DFT results

Ga5P3As2 (R3m) by DFT (LDA) => calculated energy band gap 0.91 eV [experimental value: GaAs0.4P0.6 (alloy, F-43m): band gap 2.1 eV (300 K)]
ZrSe3 (P21/m) by DFT (LDA) => calculated energy band gap 0.23 eV [experimental value: optical gap 1.2 eV (ZrSe3 type, optical absorption)]
ScAlPAs (No. 8) by DFT (r2SCAN) => calculated energy band gap 1.55 eV
CaMgS₂ (No. 123) by DD-r2SCANH => calculated energy band gap 3.87 eV
Ag₄AuSn (No. 5), -3.6% uniaxial deformation along [001], cell otherwise fixed by DFT (LDA) => calculated energy band gap 0.00 eV
Cu₂AsTe (No. 187) by DFT (r2SCAN) => calculated energy band gap 0.00 eV
RbIn4I5 (I4/m), +2.25% biaxial strain in the (001) plane, other dimensions held by DFT (PBEsol) => calculated energy band gap 1.60 eV
Ti₄C₂SbP (No. 187) by hybrid DFT (HSE06) => calculated energy band gap 0.00 eV